Computed values

Within vdW-DF3-opt2, half-Heusler TiNiSn (F-43m) is found to have a longitudinal sound speed c_l of 5.57 km/s, a S-wave velocity V_S of 3.11 km/s and a Debye temperature of 399 K. Experiment gives TiNiSn (F-43m) a Debye temperature of 417 K (calorimetric, low-temperature specific heat).
ferroelectric LiTaO3 (R3c, No. 161) was studied in r2SCAN meta-GGA, where its longitudinal sound speed c_l equals 5.88 km/s, its S-wave velocity V_S equals 3.53 km/s and its Debye temperature equals 530 K. As measured, LiTaO3 (R3c) has a longitudinal speed of sound of 6.19 km/s, a transverse speed of sound of 3.6 km/s and a Debye temperature of 527.6 K (trigonal, 298 K, from elastic constants, Hill average of single-crystal elastic constants).
SrAuSi3 (I4mm) was studied in vdW-DF-cx, where its longitudinal sound speed c_l equals 4.81 km/s, its S-wave velocity V_S equals 2.61 km/s and its Debye temperature equals 322 K. Measurements on SrAuSi3 (I4mm) find a Debye temperature of 410 K (polycrystal, calorimetric, low-temperature specific heat).
TlGaTe2 (I4/mcm, No. 140) was studied in revPBE, where its longitudinal sound speed c_l equals 2.10 km/s, its S-wave velocity V_S equals 1.15 km/s and its Debye temperature equals 114 K. Experimentally, TlGaTe2 (I4/mcm) has a Debye temperature of 155 K (TlSe type).
Within BEEF-vdW, CdSiP2 chalcopyrite is found to have a longitudinal sound speed c_l of 5.71 km/s, a S-wave velocity V_S of 3.18 km/s and a Debye temperature of 374 K. Measurements on it find a Debye temperature of 282 K (chalcopyrite).
Heusler LiPd2Ge (Fm-3m, No. 225) was studied in DFT-LDA, where its longitudinal sound speed c_l equals 4.65 km/s, its S-wave velocity V_S equals 1.89 km/s and its Debye temperature equals 247 K. Experimentally, it has a Debye temperature of 244 K (from the heat capacity's T³ term, on a polycrystal).
cubic GaSb was studied in r2SCAN+D4, where its longitudinal sound speed c_l equals 4.28 km/s, its S-wave velocity V_S equals 2.51 km/s and its Debye temperature equals 270 K. Experiment gives it a longitudinal speed of sound of 4.26 km/s (298 K), a transverse speed of sound of 2.52 km/s and a Debye temperature of 266 K (referred to 0 K).
face-centered tetragonal In was studied in SCAN, where its longitudinal sound speed c_l equals 2.55 km/s, its S-wave velocity V_S equals 0.796 km/s and its Debye temperature equals 71.7 K. Experimentally, it has a longitudinal speed of sound of 2.56 km/s (polycrystal, 293 K), a transverse speed of sound of 0.74 km/s (293 K) and a Debye temperature of 108 K (compiled low-temperature limit).
Within PBE+D3, monoclinic GaTe (C2/m) is found to have a longitudinal sound speed c_l of 2.93 km/s, a S-wave velocity V_S of 1.72 km/s and a Debye temperature of 175 K. When it is measured, the Debye temperature is 158 K (monoclinic).
Within BEEF-vdW, YNiC2 (Amm2) is found to have a longitudinal sound speed c_l of 6.89 km/s, a S-wave velocity V_S of 4.02 km/s and a Debye temperature of 570 K. In the lab, YNiC2 (Cm) shows a Debye temperature of 620 K (polycrystal, calorimetric, relaxation calorimetry).
corundum-type Ti2O3 (R-3c, No. 167) was studied in r2SCAN meta-GGA, where its longitudinal sound speed c_l equals 8.83 km/s, its S-wave velocity V_S equals 4.58 km/s and its Debye temperature equals 701 K. When Ti2O3 (R-3c) is measured, the longitudinal speed of sound is 8.535 km/s (α-Al2O3 type, 296 K, Hill average of single-crystal constants, ultrasonic pulse), the transverse speed of sound is 4.543 km/s (α-Al2O3 type, 296 K, Hill average of single-crystal constants, ultrasonic pulse) and the Debye temperature is 674 K (corundum, calorimetric).
Within MS2, L12 HfRh3 is found to have a longitudinal sound speed c_l of 5.64 km/s, a S-wave velocity V_S of 3.18 km/s and a Debye temperature of 427 K. Experimentally, HfRh3 (Pm-3m) has a Debye temperature of 400 K (calorimetric, annealed 3 h at 1700 C).
cubic InP (F-43m, No. 216) was studied in BLYP, where its longitudinal sound speed c_l equals 4.53 km/s, its S-wave velocity V_S equals 2.63 km/s and its Debye temperature equals 284 K. Measurements on it find a longitudinal speed of sound of 5.13 km/s, a transverse speed of sound of 3.08 km/s and a Debye temperature of 321 K (zincblende, 300 K).
Within revPBE, TiRh3 (Pm-3m) is found to have a longitudinal sound speed c_l of 6.13 km/s, a S-wave velocity V_S of 3.48 km/s and a Debye temperature of 469 K. Experiment gives it a Debye temperature of 526 K (calorimetric).
cubic VO was studied in r2SCAN+U, where its longitudinal sound speed c_l equals 7.59 km/s, its S-wave velocity V_S equals 4.35 km/s and its Debye temperature equals 648 K. Experiment gives it a Debye temperature of 614 K.
BaMn2P2 (I4/mmm, No. 139) was studied in revPBE+D3, where its longitudinal sound speed c_l equals 5.34 km/s, its S-wave velocity V_S equals 3.04 km/s and its Debye temperature equals 381 K. In the lab, BaMn2P2 (I4/mmm) shows a Debye temperature of 348 K (ThCr2Si2-type tetragonal, single crystal, calorimetric, low-temperature heat capacity).
Within DFT (PBEsol), BaFe2Se3 (Pnma, No. 62) is found to have a longitudinal sound speed c_l of 3.39 km/s, a S-wave velocity V_S of 1.86 km/s and a Debye temperature of 213 K. Measurements on it find a Debye temperature of 183 K (polycrystal, calorimetric, T^3 term of a T^3 + T^5 fit to low-temperature heat capacity).
Within DFT (PBE), Al (Fm-3m, No. 225) is found to have a longitudinal sound speed c_l of 6.60 km/s, a S-wave velocity V_S of 3.32 km/s and a Debye temperature of 435 K. When it is measured, the longitudinal speed of sound is 6.42 km/s (polycrystal, 295 K), the transverse speed of sound is 3080 m/s (mean value) and the Debye temperature is 375 K.
trirutile-type NiTa2O6 was studied in revTPSS, where its longitudinal sound speed c_l equals 6.13 km/s, its S-wave velocity V_S equals 3.22 km/s and its Debye temperature equals 466 K.
rhombohedral Bi2Te3 was studied in PBE+D3, where its longitudinal sound speed c_l equals 2.92 km/s, its S-wave velocity V_S equals 1.71 km/s and its Debye temperature equals 166 K. Experiment gives it a longitudinal speed of sound of 2600 m/s (bulk reference value), a transverse speed of sound of 1.55 km/s (polycrystal, 300 K, resonant ultrasound) and a Debye temperature of 165 K (from elastic constants, ultrasound).
chalcopyrite AgGaS2 (I-42d, No. 122) was studied in r2SCAN meta-GGA, where its longitudinal sound speed c_l equals 4.50 km/s, its S-wave velocity V_S equals 2.07 km/s and its Debye temperature equals 247 K. As measured, AgGaS2 (I-42d) has a Debye temperature of 255 K (single crystal).
Within DFT (PBEsol), rock-salt SmTe (Fm-3m, No. 225) (4f electrons treated as valence) is found to have a longitudinal sound speed c_l of 3.27 km/s, a S-wave velocity V_S of 1.91 km/s and a Debye temperature of 188 K. As measured, it has a Debye temperature of 151 K (NaCl type, 298 K, diffraction, X-ray Debye-Waller factors).
Tl2Ba2CaCu2O8 (I4/mmm) was studied in r2SCAN+rVV10, where its longitudinal sound speed c_l equals 4.75 km/s, its S-wave velocity V_S equals 2.64 km/s and its Debye temperature equals 357 K. Measurements on it find a Debye temperature of 260 K (calorimetric).
antimonselite (Sb2Se3) was studied in revPBE+D3, where its longitudinal sound speed c_l equals 3.22 km/s, its S-wave velocity V_S equals 1.82 km/s and its Debye temperature equals 203 K. Experiment gives it a Debye temperature of 240 K (80 K).